DFT results

Compound & Space group & Case & Functional & Remark & Result & measured \\
\hline
NaAlTe2(110) slab & I4/mcm & - & r2SCAN+rVV10 & - & E_surf 0.26 J m⁻² & - \\
TiO2 & C2/m & - & r2SCAN & - & crystallographic density D_x 3.48 g/cm3; energy relative to the most stable decomposition products 58 meV atom⁻¹; E_coh 6.72 eV/atom & TiO2 (phase not stated): cohesive energy = 6.47 eV per atom; TiO2 (rutile, P42/mnm): density = 4.25 g/cm³ (synthetic) \\
Y2Co2O7 & Fd-3m & - & r2SCAN & - & E_f -2.37 eV/atom & - \\
Zr18O4N17(001) slab & C2/m & - & r2SCAN & - & work function 4.64 eV & - \\
Pb2(BF4)F3(001) slab & P-1 & - & r2SCAN+rVV10 & - & E_surf 0.25 J m⁻² & - \\
RhGeTe(100) slab & P2_1/c & sites: 1 & RPA, on RPBE's structures & - & RPA adsorption energy of O 1.07 eV; adsorption energy of OH in the random phase approximation 0.68 eV; atomic oxygen adsorption energy minus OH adsorption energy within the random-phase approximation (RPA) 0.39 eV & - \\
Ti2Nb5Ga3Al20(010) slab & Cmmm & slab: large & RPBE & - & H adsorption energy (RPBE) -0.02 eV; N adsorption energy (RPBE) -1.05 eV; hydrogen adsorption energy minus nitrogen adsorption energy calculated with the RPBE functional 1.03 eV & - \\
Zn3Al5Re4O11N5(10-11) slab & R3m & - & r2SCAN & may be polar & E_surf 1.94 J m⁻² & - \\
Ca2PtZn2As3 & P63/mmc & - & r2SCAN & - & E_f -0.92 eV/atom & - \\
θ-TaN & P-6m2 & - & r2SCAN & - & bulk modulus 361 GPa & bulk modulus = 351 GPa (powder, in situ high-pressure X-ray diffraction) \\
Ba5Sc2Nb14O23F2 & I4/mmm & - & PBEsol & - & crystallographic density D_x 6.67 g/cm3; energy relative to the most stable decomposition products 32 meV atom⁻¹; DOS at E_F 0.20 per eV per atom & - \\
Sr4GeSi3O8(OH)8 & P1 & - & derived from a search for surface states (r2SCAN) & may differ on a face or cut of like energy & semi-local surface gap normalised to the bulk value, E_g,surf/E_g,bulk 86 % & - \\